compound; space group; case; observed; method; remark; result
orthorhombic ordered Zn0.5Cd0.5At2; #17; -; -; LDA; -; volume 39.6 Å³/atom
triclinic BaSrTaNbO7; #1; -; -; MACE-MPA-0+D3(BJ) (machine-learned potential); doubtful: it relaxed to a cell whose proportions differ from the given one's by over 8%; bulk modulus 57 GPa
trigonal ZrNbVN3; #164; -; -; SevenNet-l3i5 (machine-learned potential); -; lowest optical phonon at the zone centre (negative if imaginary) 67.96 cm⁻¹
Cu2B2S3Se; C2; -1% biaxial strain in the (001) plane; -; r2SCAN; -; "energy relative to the unstrained cell 1.983 meV/atom; mean in-plane stress, positive in tension -2.178 GPa"
monoclinic ordered HfTe2.5Se0.5; #6; -; -; HSE06+D3(BJ); -; "density of states within about 0.4 eV of the Fermi level 0.222 states/eV per atom; energy of mixing from HfSe3 and HfTe3 in the P21/m structure 6.910 meV/atom"
monoclinic SnMoTe4; #8; -; -; r2SCAN+rVV10; -; density of states within about 0.2 eV of the Fermi level 0.518 states/eV per atom
tetragonal NaBO2; #122; -; NaBO2 (R-3c): volume 11.08 Å³/atom (diffraction); PET-MAD-S 1.6 (machine-learned potential); -; volume 8.4 Å³/atom
tetragonal Mn2OsAl3; #123; -; -; LDA; -; "density of states within about 0.2 eV of the Fermi level 0.926 states/eV per atom; spin polarisation near the Fermi level -64.15 %; largest spin moment on one atom 1.891 μB"
orthorhombic TiTaAl4; #38; -; -; SevenNet-l3i5 (machine-learned potential); -; formation energy -0.39 eV/atom
AuRhS2; R-3m; -; -; TASK; -; mean electron effective mass 0.35 m_e
triclinic Ca2MgAl2Se6; #1; -; -; r2SCAN; -; volume 29.8 Å³/atom
tetragonal CaSiN2; #122; -; -; LDA; -; mean electron effective mass 1.38 m_e